Calculated properties

G0W0@r2SCAN run on strontium yttrium tantalate (Sr2YTaO6) (P21/c) finished: least direct gap by G0W0 from r2SCAN = 6.18 eV, excess of the least direct gap over the band gap by G0W0 from r2SCAN = 0.03 eV; vs measured: band gap = 4.7 eV (powder, diffuse reflectance)